{"compound": "Li4AlGa3O8", "space_group": "P1", "method": "SevenNet-l3i5 (machine-learned potential)", "average volume per atom [Å^3/atom]": 11.0}
{"compound": "CdAg₂", "space_group": "P6₃/mmc", "method": "PBE+D4", "average volume per atom [Å^3/atom]": 19.4}
{"compound": "SnCoNa₂O₄", "space_group": "C2/m", "method": "PBE", "average volume per atom [Å^3/atom]": 11.8}
{"compound": "TiNaAsCl", "space_group": "R3m", "method": "PET-MAD-S 1.6 (machine-learned potential)", "average volume per atom [Å^3/atom]": 20.7}
{"compound": "TiSi", "space_group": "Cmmm", "method": "LDA", "average volume per atom [Å^3/atom]": 13.8}
{"compound": "Cd₄BeSe₂Te₃", "space_group": "Cm", "method": "PBEsol", "average volume per atom [Å^3/atom]": 29.0}
{"compound": "V₂ZrC₃", "space_group": "Immm", "method": "PBEsol", "average volume per atom [Å^3/atom]": 10.1}
{"compound": "Sr2Ca2Al6O13", "space_group": "Fmm2", "method": "rigid-ion Morse (force field)", "average volume per atom [Å^3/atom]": 15.3}
{"compound": "Na₃SI", "space_group": "Pm3̄m", "method": "PET-OMAD-S (machine-learned potential)", "average volume per atom [Å^3/atom]": 29.1}
{"compound": "pyrite iridium oxide", "method": "r2SCAN", "average volume per atom [Å^3/atom]": 9.7, "lab value": "IrO2 (P42/mnm): volume 10.68 Å³/atom (diffraction)"}
{"compound": "Sb₄Se₃Te₃", "space_group": "C2/m", "method": "PET-OMAD-S+D3(BJ) (machine-learned potential)", "average volume per atom [Å^3/atom]": 27.2}
{"compound": "In₅AlAs₆", "space_group": "Cm", "method": "PET-OMAD-S (machine-learned potential)", "average volume per atom [Å^3/atom]": 27.3}